- CHfSiTi (space group R3m, #160): DFT-PBEsol (remark: without LO-TO splitting) ω_max(Γ) 618 cm⁻¹
- Al3IrNbRu4Ti (space group Amm2, #38): DFT-PBE volume 14.5 Å^3/atom
- Mo3ReS8 (space group P-6m2, #187), at p = 1 GPa: PBE+D3(BJ) cell length a 3.134 angstrom, cell parameter along the c axis 23.70 angstrom, crystallographic density Dx 6.016 g/cm³, ⟨dNN⟩ 2.395 angstrom, shortest Re–X distance (X in the first shell) 2.394 angstrom, distance from rhenium to the furthest atom in its first coordination sphere 2.394 angstrom
- Cu3NbTi2 (space group P3m1, #156): r²SCAN+SOC (remark: doubtful: it includes the strain energy of another functional's geometry) ΔEf 0.20 eV/atom
- Na2Te4Zn3 (space group P-43m, #215), biaxial ε∥ = +1%, (111) plane: HSE06@PBE computed minimum direct band gap 1.798 eV
- ordered Ba0.5Ca0.5Cd2Sb2 (space group P2/m, #10): DFT-r2SCAN computed energy band gap 0.26 eV
- rock-salt RbH (space group Fm-3m): PBE+D3(BJ) ΔEf -0.23 eV/atom; vs experiment: formation enthalpy = -52.3 kJ/mol (powder, tabulated standard enthalpy of formation)
- In3GaPAs3 (space group Pmm2): PBE0 (remark: doubtful: the run may have ended in a false, metastable or unconverged electronic or spin state) computed minimum direct band gap 0.340 eV
- ordered Hf0.5Ti0.5TaO4 (space group Pm, #6), at p = 8 GPa: LAK D(E) averaged from about 0.4 eV below to about 0.4 eV above EF 0.350 states/eV per atom, spin polarization near the Fermi level 41.46 %, maximum local spin moment 0.622 Bohr magnetons
- Na2MnF6 (space group P-3m1): PBE+U cell length a 9.590 angstrom, cell parameter along the c axis 4.656 angstrom
- Al2BrP (space group R-3m, #166): DFT-PBE volume 20.7 Å^3/atom
- AsPd2SbSr (space group I4mm, #107): DFT-PBEsol volume 21.3 Å^3/atom
- Br4CdPb, free-standing 2D crystal: DFT-PBE conduction band minimum below the vacuum level 3.89 eV
- ordered Cs0.5K0.5YCdN2 (space group I-42m, #121), biaxial ε∥ = -1.6%, (001) plane: WC computed energy band gap 0.36 eV
- beta-silicon nitride (space group P63/m, #176), initial space group P63/m: DFT-PBE static relative permittivity 8.2; vs experiment: static permittivity = 7.9 (β, ceramic, 298 K)
- GaBN2 (space group R3m): DFT-PBEsol polycrystalline shear wave velocity 5.052 km s⁻¹, θD from elastic constants 818.1 K